DFT results

Compound  Symmetry  Case  Method  Remark  Result  experiment
HfTiAg10  I4/mmm  -  AM05  -  density of states within about 0.4 eV of the Fermi level 0.572 states/eV per atom  -
Ti$_{2}$CoPd  P4/mmm  -  optB88-vdW  -  density of states within about 0.2 eV of the Fermi level 1.304 states/eV per atom; mean Fermi velocity 2.105 10⁵ m/s  -
CaCoNiSi$_{2}$  I$\bar{4}$m2  -  HSE06  doubtful: a missing or small moment may come from starting with too little spin, or none  density of states within about 0.2 eV of the Fermi level 0.484 states/eV per atom  -
VRh  P4/mmm  at 6 GPa  HSE06  -  volume 13 Å³/atom  VRh (P4/mmm) at ambient pressure: volume 13.58 Å³/atom (diffraction)